Calculated properties

formula	symmetry	system	method	remark	theoretical min. direct gap [eV]	lab value
aragonite-type SrCO$_{3}$	-	-	AM05	-	4.49	-
hexagonal CaZnOS	P6$_{3}$mc	-	vdW-DF2	-	2.41	band gap = 4.27 eV (powder, diffuse reflectance)
hexagonal Zn$_{2}$Mo$_{3}$O$_{8}$	P6$_{3}$mc	-	r²SCAN+rVV10	-	1.93	smallest direct gap = 1.9 eV (single crystal, photoelectrochemical photocurrent spectrum)
zinc-blende MnS	-	-	r²SCAN+rVV10	-	2.10	-
NdGaO3	Pnma	-	HSE	4f levels left out	5.68	smallest direct gap = 6.29 eV (generalized ellipsometry)
monoclinic Na$_{2}$In$_{2}$GeSe$_{6}$	Cc	geometry from r2SCAN plus rVV10 nonlocal correlation	G0W0@HSE06	-	3.20	optical gap = 2.47 eV (at an unstated temperature)
orthorhombic Bi$_{6}$Cu$_{3}$S$_{10}$I	Pnma	structure relaxed at the r²SCAN level	GLLB-SC	-	1.68	-
NdFeO3	Pnma	-	r²SCAN+U	4f levels left out	2.69	optical gap = 2.06 eV (orthorhombic)